DFT results

Q: What does LDA give for hexagonal Fe3GaSb2 (iron gallium antimonide) in P6/mmm, hexagonal (remark: doubtful: it includes the strain energy of another functional's geometry)?
A: The formation energy is 0.05 eV per atom.

Q: What does LDA give for HfNb2Mo3N6 in P312?
A: The formation energy is -1.19 eV per atom.

Task: estimate the r2SCAN result for M'-YTaO4 in P2/c.
Answer: formation energy -3.57 eV per atom
As measured, it has a formation enthalpy of -2067 kJ/mol (M' monoclinic, powder, 298 K, oxide melt solution calorimetry with literature oxide enthalpies).

Task: estimate the r2SCAN+SOC result for trigonal Cu-Ga compound Cu2Ga in P-3m1, trigonal.
Answer: formation energy -0.08 eV per atom

Q: What does PBEsol give for monoclinic ZnCd2HgSe4 (zinc cadmium mercury selenide) in Cm, monoclinic?
A: The formation energy is -0.48 eV per atom.

Task: estimate the PET-OMAD-S (machine-learned potential) result for rhombohedral MgCd3S2Se2 in R3m, rhombohedral.
Answer: formation energy -0.76 eV per atom

Task: estimate the HSE06 result for tetragonal KMg4Sb3 (potassium magnesium antimonide) in P4/mmm, tetragonal.
Answer: formation energy -0.57 eV per atom

Q: What does PBEsol give for rhombohedral Sc4InAl2N7 (scandium indium aluminum nitride) in R3m, rhombohedral?
A: The formation energy is -1.46 eV per atom.

Q: What does HSE06 give for tetragonal Ca-Pd-Cu-Ga compound CaPdCuGa2 in I-4m2, tetragonal (remark: doubtful: it includes the strain energy of another functional's geometry)?
A: The formation energy is -0.55 eV per atom.

Task: estimate the optB88-vdW result for Rb3KBr4F4 in Amm2.
Answer: formation energy -2.24 eV per atom

Task: estimate the TM result for hexagonal Y-Ir-Zn-Al compound Y3IrZn2Al3 in P-62m, hexagonal (remark: doubtful: it includes the strain energy of another functional's geometry).
Answer: formation energy -0.60 eV per atom

Q: What does GAM give for tetragonal Cs2AgTlCl4F2 in I4/mmm, tetragonal?
A: The formation energy is -1.57 eV per atom.

Q: What does HSE06 give for tetragonal W-Al compound W2Al in I4/mcm, tetragonal?
A: The formation energy is 0.21 eV per atom.

Q: What does r2SCAN give for rhombohedral RbIF6 in R-3m, rhombohedral?
A: The formation energy is -2.05 eV per atom.

Task: estimate the LAK result for tetragonal Cr-Pb compound CrPb2 in I4/mmm, tetragonal (remark: not the ground state).
Answer: formation energy 0.26 eV per atom

Q: What does HSE06 give for monoclinic Sc4CN in P2/m, monoclinic?
A: The formation energy is -0.97 eV per atom.

Q: What does r2SCAN give for cubic Ta-Nb-Mo compound TaNbMo2 in F-43m, cubic?
A: The formation energy is -0.09 eV per atom.

Task: estimate the r2SCAN+rVV10 result for SrMgO2 in P3121.
Answer: formation energy -2.89 eV per atom

Task: estimate the PET-OMAD-S (machine-learned potential) result for rhombohedral V-Sn compound VSn in R-3m, rhombohedral.
Answer: formation energy 0.23 eV per atom

Task: estimate the r2SCAN result for trigonal Cd2SSe in P3m1, trigonal.
Answer: formation energy -0.77 eV per atom

Q: What does r2SCAN+D3(BJ)-ATM give for RbRhS2 in P-3m1?
A: The formation energy is -0.97 eV per atom.

Q: What does r2SCAN give for ErPtSb in F-43m?
A: The formation energy is -1.35 eV per atom.

Task: estimate the PBEsol result for Ca2BiSbO6 in R3.
Answer: formation energy -2.12 eV per atom

Q: What does PBEsol give for tetragonal YNiP2 (yttrium nickel phosphide) in I-4m2, tetragonal?
A: The formation energy is -1.14 eV per atom.